1. HfGeP in No. 129: HISS cell volume per atom 17.3 Å³/atom
2. Ca$_{2}$Mg$_{3}$InZn$_{4}$ in No. 21: DFT (LDA) cell volume per atom 20.8 Å³/atom
3. zinc-blende AlAs in F-43m, +1% biaxial strain in the (111) plane: GFN1-xTB (tight binding) cell volume per atom 22.0 Å³/atom [lab value: unstrained AlAs (F-43m): volume 22.67 Å³/atom (diffraction)]
4. ordered ZnSe$_{0.25}$Te$_{0.75}$ in No. 115: DFT (LDA) cell volume per atom 25.9 Å³/atom
5. wurtzite BeO: DFT (LDA) cell volume per atom 6.8 Å³/atom [lab value: volume 6.90 Å³/atom (diffraction)]
6. ScSbSe in No. 129: hybrid DFT (HSE06) cell volume per atom 23.9 Å³/atom
7. InGa3As4 in P-43m: hybrid DFT (HSE06) cell volume per atom 24.2 Å³/atom
8. SnP in No. 107: DFT (r2SCAN) cell volume per atom 22.4 Å³/atom
9. cubic perovskite BaNbO$_{3}$ in No. 221, under an applied pressure of 10 GPa: DFT (PBEsol) cell volume per atom 12.9 Å³/atom [lab value: BaNbO3 (Pm-3m) at ambient pressure: volume 13.18 Å³/atom (diffraction)]
10. La$_{3}$In$_{2}$Ga in No. 164: optPBE-vdW cell volume per atom 29.9 Å³/atom
11. Ru$_{3}$Zn in No. 187, biaxial ε$_{∥}$ = +2%, (10$\bar{1}$0) plane: hybrid DFT (HSE06) cell volume per atom 13.8 Å³/atom
12. Cu4ZrTe4 in I-42m: BEEF-vdW cell volume per atom 26.1 Å³/atom
13. CaFePtSi$_{2}$ in No. 119: DFT (PBEsol) cell volume per atom 15.8 Å³/atom
14. Si$_{7}$C in No. 115, under an applied pressure of 15 GPa: SevenNet-l3i5 (machine-learned potential) (remark: doubtful: it relaxed to a cell whose proportions differ from the given one's by over 8%) cell volume per atom 15.5 Å³/atom
15. TiSi in No. 11: HSE12s cell volume per atom 14.5 Å³/atom
16. AgPO$_{3}$ in No. 12: HISS+SOC cell volume per atom 11.0 Å³/atom [lab value: AgPO3 (P21/c): volume 13.11 Å³/atom (diffraction)]
17. AgInSn in No. 46: DFT (PBEsol) cell volume per atom 22.3 Å³/atom
18. Hf$_{2}$S$_{2}$SeTe in No. 156: vdW-DF3-opt1 cell volume per atom 24.2 Å³/atom
19. Sr$_{2}$CaMoO$_{6}$ in No. 12: DFT (r2SCAN) cell volume per atom 13.8 Å³/atom [lab value: Sr2CaMoO6 (P21/c): volume 13.79 Å³/atom (diffraction)]
20. wurtzite ZnTe, biaxial ε$_{∥}$ = +1%, (11$\bar{2}$0) plane: MACE-MPA-0 (machine-learned potential) cell volume per atom 30.3 Å³/atom [lab value: unstrained ZnTe (P63mc): volume 27.59 Å³/atom (diffraction)]
21. Li$_{2}$CaMgBr$_{5}$Cl in No. 1: PET-MAD-S 1.6+D3(BJ) (machine-learned potential) cell volume per atom 24.6 Å³/atom
22. Li2MgCdBi2 in P-4m2: r²SCAN0 cell volume per atom 26.0 Å³/atom
23. Hg$_{3}$SSe$_{2}$ in No. 156: MACE-MPA-0 (machine-learned potential) cell volume per atom 29.7 Å³/atom
24. Sn$_{2}$Ge$_{3}$S$_{2}$Se$_{3}$ in No. 160, uniaxially strained by -1.5% along [0001]: DFT (PBEsol) (remark: doubtful: it relaxed to a cell whose proportions differ from the given one's by over 8%) cell volume per atom 22.4 Å³/atom
25. Zr4Zn3AgIn4 in Imm2: hybrid DFT (HSE06) cell volume per atom 19.9 Å³/atom
26. RuPt in No. 129: DFT (PBEsol) cell volume per atom 14.2 Å³/atom
27. PtSe in No. 131: optB88-vdW cell volume per atom 22.5 Å³/atom
28. HfW in No. 129: DFT (PBEsol) cell volume per atom 18.2 Å³/atom
29. SrLaPt$_{2}$Ge$_{6}$ in No. 38: hybrid DFT (HSE06) cell volume per atom 20.3 Å³/atom
30. AuInS$_{2}$ in No. 166, uniaxially strained by +1% along [0001]: DFT (PBEsol) cell volume per atom 23.4 Å³/atom
31. TaZr$_{2}$Mn in No. 71: r²SCAN+rVV10 cell volume per atom 18.0 Å³/atom
32. RhCu2In in I-4m2: MACE-MPA-0 (machine-learned potential) cell volume per atom 14.8 Å³/atom